Q: What does SCAN+rVV10 give for Ba$_2$YLuO$_5$ [P1, No. 1] (remark: doubtful: it includes the strain energy of another functional's geometry)?
A: The energy of mixing from Ba2Lu2O5 and Ba2Y2O5 in the Ima2 structure is 0.127 meV/atom.

Task: estimate the PBEsol result for VPtS3Te [P3m1].
Answer: net moment 0.19 μB/atom

Task: estimate the r2SCAN result for Sc$_3$Se$_2$S [Cmcm, No. 63].
Answer: volume 19.8 Å³/atom

Task: estimate the r2SCAN result for B$_5$NAs$_4$ [Imm2, No. 44].
Answer: lowest optical phonon at the zone centre (negative if imaginary) -331.5 cm⁻¹

Task: estimate the PBEsol result for K2RbYI6 [R3].
Answer: energy of formation -1.63 eV/atom

Task: estimate the BEEF-vdW result for Nb$_4$InB$_2$P [P$\bar{6}$m2, No. 187].
Answer: volume 15.5 Å³/atom

Q: What does r2SCAN give for LuAlO3 [P21/m] (remark: without LO-TO splitting)?
A: The top optical phonon is 765 cm-1.

Q: What does PBEsol+D3 give for ordered ZnSe$_{0.75}$Te$_{0.25}$ [Cm, No. 8]?
A: The transverse speed of sound in a polycrystal is 1.991 km/s and the elastic Debye temperature is 234.3 K.

Task: estimate the LDA result for Nb$_4$C$_3$N [Cmmm, No. 65] (on the lattice of Hf4C3N).
Answer: density of states within about 0.2 eV of the Fermi level 0.307 states/eV per atom

In the lab, YAlO3 (P63/mmc) shows a volume of 12.34 Å³/atom (diffraction).
Task: estimate the HSE06 result for YAlO$_3$ [R$\bar{3}$c, No. 167].
Answer: volume 10.1 Å³/atom

Task: estimate the PBEsol result for YTlSe$_2$ [P6$_3$/mmc, No. 194].
Answer: long-wavelength refractive index (mean over directions) 2.938

Measurements on CsNaS (P4/nmm) find a volume of 30.43 Å³/atom (diffraction).
Q: What does AM05 give for CsNaS [P4/nmm, No. 129]?
A: The volume is 30.3 Å³/atom.

Q: What does HSE06 give for TiAl$_2$ [P6$_2$22, No. 180]?
A: The calculated band gap is 0.00 eV.

Q: What does PBEsol give for Li$_3$Lu$_2$ScSe$_6$ [P$\bar{3}$1m, No. 162]?
A: The hole mass (harmonic mean over directions) is 0.356 m_e, the shear modulus (Hill average) is 31.72 GPa, the Young's modulus (Hill average) is 77.32 GPa, the elastic constant C11 is 107.6 GPa and the elastic constant C12 is 31.79 GPa.

Q: What does PET-MAD-S 1.6 (machine-learned potential) give for ordered Hg$_{0.75}$Zn$_{0.25}$Te [I$\bar{4}$2m, No. 121] (remark: without LO-TO splitting)?
A: The top optical phonon is 172 cm-1.

Task: estimate the PBEsol result for CdSbP [C2] (+1.5% uniaxial strain along [100], other dimensions held).
Answer: energy relative to the unstrained cell 1.312 meV/atom and uniaxial stress, positive in tension 1.077 GPa

Measurements on unstrained SiC (R3m) find a volume of 10.36 Å³/atom (diffraction).
Task: estimate the EDIP (force field) result for SiC [P4$_2$/mnm, No. 136] (-0.8% biaxial strain in the (001) plane).
Answer: volume 11.2 Å³/atom

Q: What does PBEsol give for ThNF [R$\bar{3}$m, No. 166]?
A: The lowest optical phonon at the zone centre (negative if imaginary) is 100.1 cm⁻¹.

Q: What does r2SCAN give for BaSn$_2$S$_3$ [C2/c, No. 15]?
A: The mean electron mass is 0.68 m_e.

Task: estimate the PBEsol result for TiAlSi [P-62m].
Answer: energy of formation -0.48 eV/atom

Task: estimate the PBEsol result for V$_5$Al [Cmmm, No. 65].
Answer: elastic Debye temperature 468.2 K

Task: estimate the HSE06 result for RhAl$_5$ [P4/mmm, No. 123].
Answer: calculated band gap 0.00 eV

Task: estimate the r2SCAN result for CaTi$_2$Au$_3$ [P4/mmm, No. 123].
Answer: calculated band gap 0.00 eV

Q: What does r2SCAN give for Y$_3$GaC [Pm$\bar{3}$m, No. 221] (remark: doubtful: differences from other cells or methods may come from unequal k-meshes, smearings or other settings)?
A: The lowest optical phonon at the zone centre (negative if imaginary) is 90.35 cm⁻¹.

Q: What does PBEsol give for ordered In$_{0.2}$Ga$_{0.4}$Al$_{0.4}$N [Imm2, No. 44]?
A: The static permittivity is 10.5.

Measurements on BaSi2 (P-3m1) find a volume of 25.20 Å³/atom (diffraction).
Q: What does HSE06 give for BaSi$_2$ [P4$_3$32, No. 212]?
A: The volume is 25.2 Å³/atom.

Q: What does vdW-DF2 give for BaSn$_2$N$_2$ [R$\bar{3}$m, No. 166] (remark: doubtful: it relaxed to a cell whose proportions differ from the given one's by over 8%)?
A: The hole mass (harmonic mean over directions) is 0.220 m_e, the shear modulus (Hill average) is 14.29 GPa, the Young's modulus (Hill average) is 37.13 GPa, the elastic constant C11 is 78.85 GPa and the elastic constant C12 is 46.36 GPa.

Q: What does PET-OMat-S (machine-learned potential) give for C49 HfSi$_2$ [Cmcm, No. 63] (+0.5% biaxial strain in the (010) plane)?
A: The energy relative to the unstrained cell is 0.615 meV/atom and the mean in-plane stress, positive in tension is 1.230 GPa.

Task: estimate the HSE06 result for ordered CsK$_{0.5}$Rb$_{0.5}$PtC$_2$ [Cm, No. 8] (-2% biaxial strain in the (010) plane).
Answer: calculated band gap 1.71 eV

Task: estimate the PBEsol result for PbCd$_5$Se$_6$ [R3, No. 146].
Answer: lowest optical phonon at the zone centre (negative if imaginary) 27.08 cm⁻¹

Q: What does r²SCAN+SOC give for Cu4TiTe4 [I-42m]?
A: The energy of formation is -0.35 eV/atom.

Task: estimate the MACE-MPA-0 (machine-learned potential) result for Na$_2$MgSnBr$_6$ [R3, No. 146].
Answer: shear modulus (Hill average) 9.11 GPa, Young's modulus (Hill average) 24.03 GPa, elastic constant C11 33.70 GPa, elastic constant C12 15.69 GPa, elastic constant C13 16.63 GPa and elastic constant C33 34.03 GPa